Within PBEsol, MoTiGaC in No. 164 is found to have a mean density of states in a window of roughly ±0.2 eV centred on EF of 0.298 states/eV per atom, a modulus of rigidity (Hill average) of 122.5 GPa, a Hill-averaged Young's modulus of 299.6 GPa, an elastic stiffness c11 of 333.1 GPa, an elastic stiffness c12 of 86.63 GPa and an elastic stiffness c13 of 119.8 GPa.
CuGePS in No. 160 (+3% [0001]/[1-100] shear strain) was studied in rMS-RPBEl, where its mean density of states in a window of roughly ±0.2 eV centred on EF equals 0.044 states/eV per atom.
silica (SiO2) in No. 182 was studied in BLYP, where its CBM effective mass equals 3.97 m0. As measured, SiO2 (amorphous) has an electron mass of 0.5 m_e (film, tunnelling effective mass, thermally grown thin oxide, Fowler-Nordheim tunnelling).
Co5Pd in No. 164 was studied in WC (remark: doubtful: it includes the strain energy of another functional's geometry), where its formation energy from the elements equals 0.09 eV/atom.
ScNbF8 in No. 38 was studied in r2SCAN+rVV10, where its calculated minimum direct band gap equals 4.263 eV.
Within r2SCAN+D3(BJ), C3H3N3S3 in No. 2 is found to have a distance from hydrogen to the furthest atom in its first coordination sphere of 1.029 Å.
Within PBEsol+DMFT, ScMn3Au12 in No. 123 (remark: not the ground state) is found to have a calculated energy band gap of 0.00 eV.
magnesium acetylide (MgC2) in No. 136 ((100) plane strained biaxially by -1.5%) was studied in HSE06, where its CBM effective mass equals 0.42 m0.
Bi2S2Te in No. 71 was studied in rev-vdW-DF2, where its incompressibility equals 35 GPa.
Within PET-OMat-S (machine-learned potential), V2MoNi in No. 123 (remark: without LO-TO splitting) is found to have a top zone-centre optical mode of 282 1/cm.
Within r2SCAN-L, Rb2LiNiF6 in Fm-3m (spins ferromagnetic) (remark: doubtful: it includes the strain energy of another functional's geometry) is found to have a formation energy from the elements of -2.56 eV/atom.
Within r2SCAN+D3(BJ), cesium oxide (Cs2O) in No. 166 is found to have a formation energy from the elements of -1.19 eV/atom. In the lab, Cs2O (hexagonal, R-3m) shows a formation enthalpy of -346 kJ/mol (298 K).
KLiVF6 in No. 149 was studied in r2SCAN, where its formation energy from the elements equals -3.12 eV/atom.
Within HSE06, Ta3MoCo2Cu2 in No. 99 is found to have an elastic stiffness c44 of 81.90 GPa and a maximum local spin moment of 1.768 μB.
Within r2SCAN, Sr2CaRuO6 in No. 87 ((001) plane strained biaxially by -0.8%) is found to have a V/N of 13.4 Å³/atom.
Ti2HfMoC4 in No. 12 was studied in r2SCAN, where its formation energy from the elements equals -0.81 eV/atom.
Within PBEsol, beta-cesium lead iodide is found to have a speed of sound (shear waves, polycrystal) of 1.119 km/s and a θD^el of 103.5 K.
Within PBEsol, MgPbSSe in No. 160 is found to have a calculated energy band gap of 0.67 eV.
FeCu3C6N6 in P-31m was studied in MACE-MPA-0 (machine-learned potential), where its lowest q = 0 optical phonon frequency ν_opt (minus sign if imaginary) equals 59.16 1/cm.
La3AsS in No. 11 was studied in PET-MAD-S 1.6 (machine-learned potential) (remark: without LO-TO splitting), where its top zone-centre optical mode equals 264 1/cm.
SiSb2Te4 in No. 160 (R3m configuration, 10% heteroatomic pairs) was studied in LDA (remark: doubtful: it includes the strain energy of another functional's geometry), where its energy per atom referenced to the R-3m-ordered phase with 40% unlike pairs equals 10.63 meV per atom.
Within PBEsol, Ni5Cu7 in No. 156 ((0001) in-plane biaxial strain of +2.4%, no out-of-plane cell relaxation) is found to have a total magnetic moment per atom of 0.15 μB per atom.
Mg3CdHf4Co6 in No. 6 was studied in PET-OMat-S (machine-learned potential), where its formation energy from the elements equals -0.06 eV/atom.
Fe2AlB2 MAB phase (+1.2% [100] uniaxial strain) was studied in r2SCAN, where its V/N equals 9.1 Å³/atom. As measured, unstrained Fe2AlB2 (Cmmm) has a volume of 9.28 Å³/atom (diffraction).
Within PBEsol, BiCsSe2 in No. 166 is found to have a modulus of rigidity (Hill average) of 19.15 GPa, a Hill-averaged Young's modulus of 48.56 GPa, an elastic stiffness c11 of 59.99 GPa, an elastic stiffness c12 of 16.59 GPa and an elastic stiffness c13 of 24.59 GPa.
Within r2SCAN, Ta4MoSSe9 in No. 160 ((0001) plane strained biaxially by +2.4%) is found to have a mean density of states in a window of roughly ±0.4 eV centred on EF of 0.536 states/eV per atom.
Within LDA, C4Cl4S3 in No. 2 (at 2 GPa) is found to have a calculated energy band gap of 1.11 eV.
Within PBEsol, ScP in P-6m2 (+3% uniaxial strain along [11-20]) is found to have a calculated energy band gap of 0.00 eV. In experiments on unstrained ScP (Fm-3m), the band gap is 1.1 eV.
Mg3S2Se in No. 115 was studied in HSE06, where its CBM effective mass equals 0.24 m0.
K2Al2S3Te in C2 (on the lattice of Ag2Al2S3Te) was studied in PBEsol, where its CBM effective mass equals 0.52 m0.
Na2TlInCl4 in No. 74 was studied in HSE06, where its crystal density equals 3.743 g/cc, its mean nearest-neighbour distance equals 2.969 Å, its cell length a equals 8.581 Å, its cell parameter along the b axis equals 8.620 Å, its c lattice constant equals 12.16 Å and its average distance from the Cl site to its 6 nearest neighbors equals 3.048 Å.
Within PBEsol, ordered PtSi0.5Sn0.5 in No. 43 is found to have an incompressibility of 162 GPa.